First-principles data

According to PBE, Hf4TiC2N3 (space group Cm) has a density of states within about 0.4 eV of the Fermi level of 0.258 states/eV per atom.

At the PBE level, a Cl_S center (site 2 of 6) in Mg2Pb3SnS6 (space group P3m1) (1/18 substitution) shows a substitution energy of -0.26 eV.

At the LDA level, a (100)-oriented surface of NaZn2Ga2 (space group I4/mmm) (t_film = 5.9 Å) shows a mean distance to the nearest neighbour of 2.554 Å, a distance between the film's outermost nuclei of 4.018 Å and a shortest distance between two atoms of 2.363 Å.

At the RPBE level, CsRbZn2Br6 (space group P-6m2) shows a volume of 34.3 Å³/atom.

At the PBEsol level, Pb2SSe (space group R-3m) shows a theoretical widest gap near the Fermi level of 0.352 eV and a theoretical gap between filled and empty levels of 0.352 eV. When PbS0.5Se0.5 (alloy, Fm-3m) is measured, the band gap is 0.33 eV (300 K).

According to PBEsol, Hf4Sn2SiGeO16 (space group P-4m2) has a hole mass (harmonic mean over directions) of 1.470 m_e.

At the r2SCAN level, a neutral v_O center (4-fold site) in Hf3NbO8 (space group I-42m) (24-atom simulation cell) (remark: doubtful) shows a density of states within about 0.4 eV of the Fermi level of 0.317 states/eV per atom.

According to PBE, a (11-20)-oriented surface of HfNbC2 (space group P-6m2) (t_film = 8.0 Å) has a mean distance to the nearest neighbour of 2.177 Å, a distance between the film's outermost nuclei of 6.413 Å and a shortest distance between two atoms of 2.078 Å.